{"compound": "GeSbSe", "space_group": "C2/m", "method": "DFT-HSE06", "calculated E_g [eV]": 0.6}
{"compound": "PtC4O2N2H10Cl2", "space_group": "P-1", "method": "DFT-HSE06", "calculated E_g [eV]": 4.3}
{"compound": "Cd3ZnTe4", "space_group": "I-42m", "method": "an optimally tuned hybrid with spin-orbit coupling", "calculated E_g [eV]": 1.8}
{"compound": "zinc-blende CdS", "space_group": "F4̄3m, cubic", "method": "r2SCANh", "calculated E_g [eV]": 2.1, "experimental value": "band gap 2.42 eV (sphalerite, 298 K)"}
{"compound": "In₃₁BiN₃₂", "space_group": "Pm3̄m, cubic", "method": "r2SCANh", "calculated E_g [eV]": 0.7}
{"compound": "hexagonal Li₂O₂", "space_group": "P6₃/mmc, hexagonal", "method": "an optimally tuned hybrid", "calculated E_g [eV]": 6.9, "experimental value": "optical gap 3.0 eV (powder, 295 K, UV/Vis diffuse reflectance)"}
{"compound": "AgCd15O8Te8", "space_group": "C2", "method": "DFT-HSE06", "calculated E_g [eV]": 0.5}
{"compound": "GaCdAgTe₃", "space_group": "Cm, monoclinic", "method": "DFT-HSE06", "calculated E_g [eV]": 0.8}
{"compound": "AlCuP₂S₆", "space_group": "R3, rhombohedral", "method": "DFT-HSE06", "calculated E_g [eV]": 3.2}
{"compound": "rhombohedral Bi₂Te₃", "system": "spin-paired calculation", "method": "r2SCAN+rVV10", "calculated E_g [eV]": 0.7, "experimental value": "Bi2Te3 (tetradymite-type, R-3m): band gap 0.13 eV (300 K)"}
{"compound": "kesterite ZnAg₂SiS₄", "method": "an optimally tuned hybrid with spin-orbit coupling", "calculated E_g [eV]": 3.4, "experimental value": "ZnAg2SiS4 (monoclinic, Pc): band gap 3.28 eV (direct)"}
{"compound": "In₃₁PbN₃₂", "space_group": "Pm3̄m, cubic", "method": "r2SCANh", "calculated E_g [eV]": 0.0}
{"compound": "HgMg₄Se₅", "space_group": "I4̄m2, tetragonal", "method": "DFT-HSE06", "calculated E_g [eV]": 2.4}
{"compound": "NdLaTe₃", "space_group": "Pnma, orthorhombic", "method": "DFT-HSE06", "remark": "4f levels left out", "calculated E_g [eV]": 0.6}
{"compound": "SrTb2Se4", "space_group": "Pnma", "method": "DFT-HSE06", "remark": "4f levels left out", "calculated E_g [eV]": 2.2}
{"compound": "In2GeS4", "space_group": "C2/m", "method": "DFT-HSE06", "calculated E_g [eV]": 1.1}
{"compound": "ZrMg₂O₄", "space_group": "P4₁22, tetragonal", "method": "DFT-HSE06", "calculated E_g [eV]": 6.4}
{"compound": "La16Bi15ScO48", "space_group": "R3", "method": "B3LYP", "calculated E_g [eV]": 4.8}
{"compound": "tetradymite Bi₂Te₂S", "method": "DFT-HSE06", "calculated E_g [eV]": 0.8, "experimental value": "band gap 0.22 eV (polycrystal, from the Seebeck coefficient against temperature)"}
{"compound": "Ba3Mg4Sn4", "space_group": "Immm", "method": "DFT-r2SCAN", "calculated E_g [eV]": 0.0}
{"compound": "CdSbP", "space_group": "C2, monoclinic", "method": "DFT-HSE06", "calculated E_g [eV]": 0.8}
{"compound": "La(HCO2)3", "space_group": "R3m", "method": "DD-r2SCANH with spin-orbit coupling", "calculated E_g [eV]": 8.1}
{"compound": "tetragonal PbTiO3", "space_group": "P4mm", "method": "DD-r2SCANH with spin-orbit coupling", "calculated E_g [eV]": 3.4}
{"compound": "As4Se4", "space_group": "P21/c", "method": "HSE06+D3", "calculated E_g [eV]": 1.5, "experimental value": "As4Se4 (amorphous): optical gap 1.55 eV (298 K, glass; edge at 15% transmission, 0.178 cm thick (absorption about 8 cm-1), optical transmission)"}